DFT results

In the lab, unstrained ClLaO (P4/nmm) shows a volume of 19.46 Å³/atom (diffraction). Calculations on tetragonal ClLaO (P4/nmm) ((001) biaxial strain, ε = -1.5%) with PBE yield a volume of 19.7 Å³ per atom.
With PBEsol, we obtain for Ge2Ir5Si3 (P4/mmm) a volume of 13.7 Å³ per atom.